GaZrSe in Pnma / r²SCAN+rVV10 / formation energy -0.9 eV per atom
NaAg3S2 in Fd-3m / r²SCAN / formation energy -0.5 eV per atom
HfIrSn in P6̄2m, compare: structure / RPBE / V_0 (RPBE) 19.66 Å^3/atom / E_form (GGA-RPBE) -0.641 eV per atom
Pb₈Zn₃F₂₂ in P1̄, element: F, temperature: 800, vacancies: 0 / PET-MAD corrected by r²SCAN, by classical dynamics (remark: the mean slope of a curved Arrhenius plot) / activation energy for F diffusion in the perfect crystal from MD with a DFT-corrected potential 0.48 eV
K2Zn3O4 in C2/c / r²SCAN / crystal density 4.30 g/cm^3 / decomposition energy (negative if stable) -17 meV per atom / cohesion energy 3.53 eV per atom
GdPtGe in Pnma / r²SCAN / net magnetic moment μ 0.0 μB/atom
lithium metaantimonate in Fddd / r²SCAN / atomic volume 12 Å^3/atom [experimental value: LiSbO3 (Pnna): volume = 10.78 Å³/atom (diffraction)]
RuAl (B₂) with Al richness of 0.27 / our DFT code (PBE, five facets) / avg. surface energy 1.86 J m-2 / share of the leading facets 70.6 % / spread of work function values 524 meV
Al2Ti5N3 in R-3m / r²SCAN / net magnetic moment μ 0.0 μB/atom
La₂PdO₂Se₂ in Immm / optB86b-vdW / formation energy -2.4 eV per atom
GaThTe in P4/nmm / r²SCAN+rVV10 / crystal density 8.72 g/cm^3 / decomposition energy (negative if stable) 164 meV per atom / cohesion energy 4.89 eV per atom / density of states at the Fermi level 0.47 per eV per atom
AgGeI₃ in P3m1 / HSE06 / calculated minimum direct band gap 1.23 eV
crystal of ZnO with lithium doping of 10^15 per cm³, thermally annealed at 950 °C following 950 °C growth at anion share 0.85 under hydrogen at 10^0 bar / our DFT code (r²SCAN) (remark: hydrogen from H2 or its compound with the anion, whichever gives it the lower chemical potential) / 300 K Fermi level 0.293 eV / log10 concentration at the solubility limit (at./cm³) 20.65 / supersaturation Δμ -1.81 eV
K₄NaAlS₄ in I4̄ / PBE / formation energy -1.1 eV per atom
H|Ge2|CH3 at −2.5% strain with 22×10¹² holes per cm² / VASP (PBE, rigid bands) / bandgap Stark shift -24 meV / applied gate bias -1.27 V / capacitance equivalent thickness 1.67 nm
aluminum-doped 4H-SiC with a doping concentration of 10^18.9 cm⁻³, annealed at 1200 °C after growth at 1700 °C, an anion share of 0.5 and a hydrogen pressure of 10^−1 bar / VASP (PBEsol with hybrid band edges) (remark: hydrogen from H2 or its compound with the anion, whichever gives it the lower chemical potential) / log10 p (cm^-3) 16.53 / E_A − E_V 0.354 eV / log10 of the compensating charge concentration in cm⁻³ 15.77 / log10 concentration at the solubility limit (at./cm³) 19.53 / supersaturation Δμ -0.433 eV
InGaSeS₂ in Cmc2₁ / HSE06+D3 / net magnetic moment μ 0.0 μB/atom
Ba₁₁Te₃S₆F₄ in R3̄m / r²SCAN+rVV10 / formation energy -2.8 eV per atom
(001) Lu₄In₂Se₇ surface in Amm2 / r²SCAN+rVV10 / surface formation energy 0.5 J m-2
β-Ga2O3 in C2/m / HSE06 / calculated electronic band gap 4.2 eV [experimental value: band gap = 4.8 eV (approximate)]
YGaI in P-3m1 / vdW-DF3-opt2 / formation energy -1.1 eV per atom
TlAlF₆ in R3̄ / HSE06 / calculated minimum direct band gap 5.61 eV
Zn-MOF-74 with Zn at 3 of the six metal sites and H on the linker rings / our DFT code (PBE-D3) / E_bind(PH₃) 64.4 kJ/mol / ρ_calc 1.24 g/cm^3 / largest free sphere diameter 11 Å
copper(I) perrhenate in Cmcm / r²SCAN+rVV10 / formation energy -1.4 eV per atom